With PBEsol, we obtain for VMnCS [P3m1, trigonal] (+1.2% equibiaxial strain in (0001)) an average volume per atom of 10.7 Å³/atom.
Calculations on Zn4MnS5 [P63mc, hexagonal] with SevenNet-0 (machine-learned potential) yield an average volume per atom of 20.6 Å³/atom.
As measured, Sb2S3 (Pnma) has a volume of 24.37 Å³/atom (diffraction). With LDA, we obtain for diantimony trisulfide [R-3m, rhombohedral] an average volume per atom of 23.0 Å³/atom.
With PBEsol, we obtain for TaHfSi4 [P2/c, monoclinic] an average volume per atom of 15.0 Å³/atom.